crystal & symmetry & system & functional & remark & result & measured \\
\hline
HgCdMg2Te4(010) surface & No. 8 & 7.0 Å film & DFT-PBE & - & surface energy γ 0.2 J m-2 & - \\
InTi2N MAX phase & - & nitrogen-site oxygen (O_N), 1 in 8 & DFT-PBEsol & - & cell parameter a 3.047 angstrom; c lattice constant 13.94 angstrom; average distance from the dopant site to its 6 nearest neighbors 2.110 angstrom; relative change in volume per atom -0.108 % & - \\
WO3 & P4/nmm & - & DFT-r2SCAN & - & V/N 14 A^3/atom & volume 13.83 Å³/atom (diffraction) \\
SnGe4 & No. 8 & - & DFT-r2SCAN & - & electronic DOS in a window of about ±0.4 eV centered on the Fermi energy 0.034 states/eV per atom & - \\
PdNi2 & Immm & (100) surface, 5.3 Å film & DFT-PBE & - & surface energy γ 1.9 J m-2 & - \\
K4Sn5Si7P12 & Pm & - & DFT-PBE & - & density 3.024 g/cm³; mean nearest-neighbour distance 2.488 angstrom; cell parameter a 9.926 angstrom; lattice parameter b 3.730 angstrom; c lattice constant 19.55 angstrom; cell angle beta (conventional cell) 90.02 deg & - \\
epsilon-Ag3Sn & Pmmn & (100) surface, 9.8 Å film & DFT-PBE & - & mean nearest-neighbour distance 2.965 angstrom; slab thickness between the outermost nuclei 7.422 angstrom; shortest interatomic distance 2.948 angstrom & - \\
In2SeS & No. 160 & selenium-site iodine (I_Se), 1 in 7 & DFT (LDA) & doubtful: it includes the strain energy of another functional's geometry & substitution energy E_sub 0.5 eV & - \\
ZrGeO4(010) surface & No. 65 & 6.7 Å film & DFT-PBE & doubtful: it includes the strain energy of another functional's geometry & surface energy γ 0.7 J m-2 & - \\
Ti2LaKO6(100) surface & No. 121 & 10.9 Å film & HSE03 & - & electron affinity (EA) 3.4 eV & - \\
NiPtGe2(100) surface & No. 31 & 3.6 Å film & DFT-PBEsol & - & electronic DOS in a window of about ±0.4 eV centered on the Fermi energy 0.492 states/eV per atom & - \\
Ge & - & neutral monovacancy (V_Ge), 32-atom cell & DFT-PBE & - & electronic DOS in a window of about ±0.4 eV centered on the Fermi energy 0.226 states/eV per atom & - \\
Ra & - & (110) surface slab, about 11 Å thick, with Hf for the outermost Ra & DFT-PBEsol & - & work function Φ 3.6 eV & - \\
SnSiO4(010) surface & No. 65 & 6.5 Å film & DFT-PBE & - & VBM depth below vacuum 7.5 eV & - \\
CuTe2Br(010) surface & No. 14 & 4.8 Å film & DFT-PBE & - & electron affinity (EA) 5.3 eV & - \\
Li4SiO4 & No. 2 & neutral oxygen vacancy (V_O) (site 3 of 4), 54-atom cell, from the pure elements & PBE+D3 & doubtful: it includes the strain energy of another functional's geometry & formation energy 6.1 eV & - \\